thortveitite-type indium germanate (space group C2/m), ε_[001] = +1.2%, uniaxial / HSEsol / computed minimum direct band gap: 3.681 eV; vs lab value: unstrained In2Ge2O7 (C2/m): band gap = 4.43 eV
ordered Mg0.5Zn0.5O (space group P-4m2), +1.5% equibiaxial strain in (001) / PBE / computed minimum direct band gap: 1.895 eV; vs lab value: Mg0.5Zn0.5O (alloy, P63mc): band gap = 4.5 eV (film)